Simulation summary

WC run on Ga5AlP4As2 in P3m1, -2% uniaxial strain along [11-20] finished: strain energy = 3.249 meV/atom, axial stress under uniaxial loading (tensile positive) = -2.399 GPa
r²SCAN run on tetragonal trilithium niobate (Li3NbO4) in I4/mmm finished: volume = 8.9 Å³ per atom [observed: Li3NbO4 (C2/m): volume = 9.48 Å³/atom (300 K, diffraction)]
r²SCAN run on tetragonal Pd7In intermetallic in I4/mmm, +1% uniaxial strain along [100] finished: volume = 15.4 Å³ per atom
PET-OMat-S (machine-learned potential) run on orthorhombic ordered Ga0.6Al0.4P0.6Sb0.4 in Imm2, -3% biaxial strain in the (001) plane (remark: without LO-TO splitting) finished: top zone-centre optical mode = 416 cm⁻¹